First-principles data

According to DFT-r2SCAN, LaY2NC2 (P-3m1) (-2% biaxial strain in the (0001) plane) has a strain normal to the (0001) plane of 1.305 %.
According to evGW0@r2SCAN, zinc metasilicate (Amm2, #38) has a calculated band gap of 6.17 eV.
At the DFT-HSE06 level, YCuGa2Al4 (P4/mmm) shows a calculated band gap of 0.00 eV.
At the DFT-r2SCAN level, As4 Nb1 Ta1 (Cm, #8) (ε_[001] = -3%, uniaxial) shows a lowest optical phonon at the zone centre (negative if imaginary) of 131.0 cm⁻¹.
According to r2SCAN+rVV10, As2 Co1 O6 (P-31m, #162) (remark: not the ground state) has a largest spin moment on one atom of 2.693 μB. In experiments on it, the ordered moment is 2.66 μB (for Co, low-temperature neutron powder diffraction).
According to r2SCAN+rVV10, tungsten (Pm-3n, #223) has a density of states within about 0.2 eV of the Fermi level of 0.281 states/eV per atom.
According to DFT-PBEsol, Cl6 Rb1 Sn2 Tl1 (R3, #146) has a hole mass (harmonic mean over directions) of 0.534 m_e, a shear modulus (Hill average) of 2.70 GPa, a Young's modulus (Hill average) of 7.54 GPa, an elastic constant C11 of 20.10 GPa and an elastic constant C12 of 15.50 GPa.
According to PET-OMAD-S (machine-learned potential), La1 N1 Rh2 Si2 (I4/mmm, #139) ((100) biaxial strain, ε∥ = +4.5%, ε⊥ = 0) has an energy relative to the unstrained cell of 71.82 meV/atom and a mean in-plane stress, positive in tension of 15.05 GPa.
According to DFT-PBEsol, Zr2Sn (I4/mmm) has a formation energy of -0.49 eV per atom.
According to DFT-PBEsol, MgHgS2 (Cm) (remark: doubtful) has a static dielectric constant of 11.8.
According to DFT-PBEsol, AlCoRuNi (Pmmm) has a volume of 12.0 Å³ per atom.
At the SevenNet-0 (machine-learned potential) level, Cd1 Hg1 S4 Zn2 (Cm, #8) (external pressure of 2 GPa) shows a volume of 22.6 Å³ per atom.
At the PET-MAD-S 1.6 (machine-learned potential) level, Al4 As3 Ga2 N3 (Cm, #8) shows a formation energy of -0.58 eV per atom.
According to DFT (LDA), Ge1 Si2 Sn1 (Cm, #8) has a volume of 23.1 Å³ per atom.
According to MS-PBEl, Ga4SnO8 (C2/m) (remark: doubtful: it includes the strain energy of another functional's geometry) has a formation energy of -1.76 eV per atom.
At the r2SCAN+SOC level, B4 V1 Zr1 (P6/mmm, #191) shows a density of states within about 0.2 eV of the Fermi level of 0.304 states/eV per atom.